Calculated properties

r²SCAN gives CsIF6 (R-3) (+1% biaxial strain in the (10-10) plane) a length of lattice vector c of 8.288 Å, a mass per unit volume of 4.034 g/cc, a nearest-neighbor distance averaged over all atoms of 2.137 Å, a shortest F–X distance (X in the first shell) of 1.998 Å, a distance from F to its farthest first-shell neighbor of 1.999 Å and a relative change in the (10-10) interplanar spacing of -0.381 %.
r²SCAN gives LiAgRuH₆ (P-6m2) (remark: doubtful) a length of lattice vector c of 4.846 Å.
r²SCAN predicts that Yb₆NbO₁₂ (R-3) (remark: doubtful: two programs disagree under PBEsol) has a length of lattice vector c of 9.180 Å and a mean distance between the ytterbium site and the 7 closest atoms of 2.289 Å.
r2SCAN+rVV10 gives In₂TiF₆ (C2/m) (remark: doubtful) a length of lattice vector c of 6.860 Å.
Experiment gives V2O5 (Pmmn) a = 11.512, b = 4.371, c = 3.564 Å (alpha, orthorhombic layered, Pmnm setting, X-ray diffraction, on the paper's own axes). r²SCAN predicts that alpha-vanadium(V) oxide (Pmmn) (remark: doubtful: two programs disagree under PBEsol) has a length of lattice vector c of 4.374 Å.
HSE gives ordered Hg₀.₂Zn₀.₈S₀.₂Se₀.₈ (R3m) (-0.5% isotropic strain within the (10-10) plane) a length of lattice vector c of 49.74 Å, a mass per unit volume of 5.716 g/cc, a nearest-neighbor distance averaged over all atoms of 2.446 Å, a shortest Se–X distance (X in the first shell) of 2.449 Å, a distance from Se to its farthest first-shell neighbor of 2.620 Å and a relative change in the (10-10) interplanar spacing of 0.440 %.
r²SCAN gives PbTi₂SnO₆ (Amm2) (remark: doubtful) a length of lattice vector c of 9.252 Å.
r²SCAN predicts that BaSrSeSO₈ (P3m1) (-1% isotropic strain within the (10-10) plane) has a length of lattice vector c of 7.955 Å, a mass per unit volume of 3.634 g/cc, a nearest-neighbor distance averaged over all atoms of 1.735 Å, a shortest Se–X distance (X in the first shell) of 1.638 Å, a distance from Se to its farthest first-shell neighbor of 1.642 Å and a relative change in the (10-10) interplanar spacing of 1.207 %.
In experiments on unstrained TiAu2 (I4/mmm), a = 3.43, c = 8.538 Å (diffraction). r²SCAN predicts that TiAu₂ (I4/mmm) (uniaxially strained by +2.4% along [100]) has a length of lattice vector c of 8.576 Å, a mass per unit volume of 14.51 g/cc, a nearest-neighbor distance averaged over all atoms of 2.809 Å, a shortest Au–X distance (X in the first shell) of 2.809 Å, a distance from Au to its farthest first-shell neighbor of 2.878 Å and an avg. transverse strain εT of -1.230 %.
r²SCAN predicts that Cu₄As (I4/m) (uniaxially strained by -2.4% along [110]) has a length of lattice vector c of 3.733 Å, a mass per unit volume of 8.773 g/cc, a nearest-neighbor distance averaged over all atoms of 2.514 Å, a shortest As–X distance (X in the first shell) of 2.513 Å, a distance from As to its farthest first-shell neighbor of 2.671 Å and an avg. transverse strain εT of 1.038 %.
r²SCAN gives Y₂LuAlO₆ (R-3) (+2% isotropic strain within the (10-10) plane) a length of lattice vector c of 13.60 Å, a mass per unit volume of 6.349 g/cc, a nearest-neighbor distance averaged over all atoms of 2.024 Å, a shortest Lu–X distance (X in the first shell) of 2.190 Å, a distance from Lu to its farthest first-shell neighbor of 2.224 Å and a relative change in the (10-10) interplanar spacing of -1.032 %.
Experimentally, unstrained ZnTe (hexagonal high-temperature form, P63mc) has a = 4.31, c = 7.09 Å (high-temperature form, above 430 C). Experimentally, unstrained ZnTe (zincblende, F-43m) has a density of 5.636 g/cm³. r²SCAN predicts that hexagonal zinc telluride (P6₃mc) (+1.5% isotropic strain within the (10-10) plane) has a length of lattice vector c of 7.207 Å, a mass per unit volume of 5.498 g/cc, a nearest-neighbor distance averaged over all atoms of 2.652 Å, a shortest Te–X distance (X in the first shell) of 2.652 Å, a distance from Te to its farthest first-shell neighbor of 2.680 Å and a relative change in the (10-10) interplanar spacing of -1.044 %.
r²SCAN predicts that PtAu₃ (C2/m) (remark: doubtful) has a length of lattice vector c of 4.927 Å.
r²SCAN gives BaSrNCl (R3m) (remark: doubtful: two programs disagree under PBEsol) a length of lattice vector c of 22.12 Å.
r²SCAN predicts that Sn₆STe₅ (P-3m1) (-3% isotropic strain within the (10-10) plane) has a length of lattice vector c of 21.07 Å, a mass per unit volume of 6.386 g/cc, a nearest-neighbor distance averaged over all atoms of 3.069 Å, a shortest Te–X distance (X in the first shell) of 3.123 Å, a distance from Te to its farthest first-shell neighbor of 3.192 Å and a relative change in the (10-10) interplanar spacing of 3.028 %.
In the lab, unstrained GeO2 (phase not stated) shows a density of 4.228 g/cm³ (298 K). In the lab, unstrained GeO2 (α-cristobalite type, P41212) shows a = 4.99, c = 7.06 Å. r²SCAN gives cristobalite-type germania (P4₁2₁2) (uniaxially strained by +1.5% along [100]) a length of lattice vector c of 7.090 Å, a mass per unit volume of 3.890 g/cc, a nearest-neighbor distance averaged over all atoms of 1.744 Å, a shortest O–X distance (X in the first shell) of 1.743 Å, a distance from O to its farthest first-shell neighbor of 1.746 Å and an avg. transverse strain εT of -0.175 %.
r²SCAN gives Ag₃TiF₇ (R3m) (uniaxially strained by -2% along [11-20]) a length of lattice vector c of 9.783 Å, a mass per unit volume of 5.790 g/cc, a nearest-neighbor distance averaged over all atoms of 2.064 Å, a shortest F–X distance (X in the first shell) of 1.917 Å, a distance from F to its farthest first-shell neighbor of 1.979 Å and an avg. transverse strain εT of 0.773 %.
As measured, N (P63/mmc) has a = 4.03, c = 6.59 Å (hexagonal, 39 K). HSE06+D3 predicts that nitrogen (P6₃/mmc) (remark: doubtful: two programs disagree under rev-vdW-DF2) has a length of lattice vector c of 7.426 Å.
HSE predicts that ordered Mg₀.₂₅Cd₀.₂₅Hg₀.₅Se (I-42m) (uniaxially strained by +0.8% along [100]) has a length of lattice vector c of 12.13 Å, a mass per unit volume of 6.202 g/cc, a nearest-neighbor distance averaged over all atoms of 2.616 Å, a shortest Mg–X distance (X in the first shell) of 2.585 Å, a distance from Mg to its farthest first-shell neighbor of 2.585 Å and an avg. transverse strain εT of -0.331 %.
HSE predicts that B₅PAsSb₃ (R3m) (+0.75% isotropic strain within the (10-10) plane) has a length of lattice vector c of 43.77 Å, a mass per unit volume of 5.476 g/cc, a nearest-neighbor distance averaged over all atoms of 2.112 Å, a shortest B–X distance (X in the first shell) of 1.947 Å, a distance from B to its farthest first-shell neighbor of 2.294 Å and a relative change in the (10-10) interplanar spacing of -0.247 %.
GGA-PBEsol predicts that CsHF (C2/m) (remark: doubtful) has a length of lattice vector c of 8.511 Å and a nearest-neighbor distance averaged over all atoms of 1.986 Å.
Measurements on unstrained LaNiO2 (infinite-layer tetragonal, P4/mmm) find a = 3.958, c = 3.363 Å (300 K, powder XRD). GGA-PBEsol predicts that infinite-layer LaNiO₂ (-3% isotropic strain within the (100) plane) has a length of lattice vector c of 3.255 Å, a mass per unit volume of 7.843 g/cc, a nearest-neighbor distance averaged over all atoms of 2.059 Å, a shortest O–X distance (X in the first shell) of 1.883 Å, a distance from O to its farthest first-shell neighbor of 1.983 Å and a relative change in the (100) interplanar spacing of 2.160 %.
r²SCAN predicts that MgNi₂Ga (P4/mmm) (remark: doubtful) has a length of lattice vector c of 3.226 Å.
r²SCAN predicts that Ti₂NiAu (P4mm) (+2.4% isotropic strain within the (100) plane) has a length of lattice vector c of 6.170 Å, a mass per unit volume of 9.486 g/cc, a nearest-neighbor distance averaged over all atoms of 2.636 Å, a shortest Ti–X distance (X in the first shell) of 2.529 Å, a distance from Ti to its farthest first-shell neighbor of 3.349 Å and a relative change in the (100) interplanar spacing of -2.830 %.